HfZr$_2$Ni$_4$Ge$_4$ in Immm
functional: r2SCAN
longest distance from Hf to its first shell of neighbours: 2.750 Å

TaCrIr6 in P4/mmm
functional: PBEsol+DMFT
largest lasting moment of a d shell in the paramagnet: 1.292 μB
largest instantaneous moment of a d shell: 2.383 μB
mass enhancement of the quasiparticles: 1.757

W$_6$Ni$_7$ in R-3m
functional: r2SCAN-L
density of states within about 0.4 eV of the Fermi level: 1.072 states/eV per atom

YCuSi in P4/nmm, at 6 GPa
functional: TM
volume: 17 Å³/atom
observed: YCuSi (P63/mmc) at ambient pressure: volume 18.49 Å³/atom (diffraction)

NiRhTe in F-43m
functional: PBEsol
density: 9.263 g/cm³
mean distance to the nearest neighbour: 2.563 Å
lattice constant a: 5.919 Å
mean distance from the Ni site to its 4 nearest neighbours: 2.563 Å

ordered Hf$_{0.75}$Zr$_{0.25}$Se$_{1.75}$Te$_{0.25}$ in P3m1
functional: PET-MAD-S 1.6 (machine-learned potential)
remark: doubtful: it includes the strain energy of another functional's geometry
formation energy: -1.5 eV/atom

Cr2N in P42/mnm
functional: AM05
formation energy: -0.5 eV/atom
observed: Cr2N (hcp): formation enthalpy -26.3 kcal/mol (298 K)

LaMnAl6 in P4/mmm, spins alternating (110) planes
functional: HSE06
magnetic moment: 0.0 μB/atom

IrIn$_4$ in Im-3m
functional: LDA
density of states within about 0.2 eV of the Fermi level: 0.805 states/eV per atom

C$_7$H$_8$O in P2$_1$
functional: r2SCAN+D3(BJ)
hole mass (harmonic mean over directions): 2.245 m_e

TlAgMnSnCl$_6$ in R3, on the lattice of TlAgMnSnBr6
functional: MS2
largest spin moment on one atom: 4.417 μB

TiVPt2Se8 in P2/m, on the lattice of ZrVPt2Se8
functional: r2SCAN+rVV10
magnetic moment: 0.1 μB/atom

V$_2$PdLi in P4/mmm
functional: r2SCAN
volume: 13 Å³/atom

NbPt$_4$S$_6$Se$_4$ in P3m1
functional: r2SCAN+rVV10
volume: 20 Å³/atom

In$_5$GaSb$_6$ in P3m1
functional: LDA
remark: doubtful: it includes the strain energy of another functional's geometry
formation energy: -0.1 eV/atom

Nb$_5$Ir in Cmmm, at 4 GPa
functional: LDA
density of states within about 0.2 eV of the Fermi level: 0.596 states/eV per atom